Benchmark for C6H6ClN5 (P21)

Volume. Calculations give 10.6 Å³/atom with r2SCAN+rVV10. Experiment gives 11.12 Å³/atom (298 K, diffraction).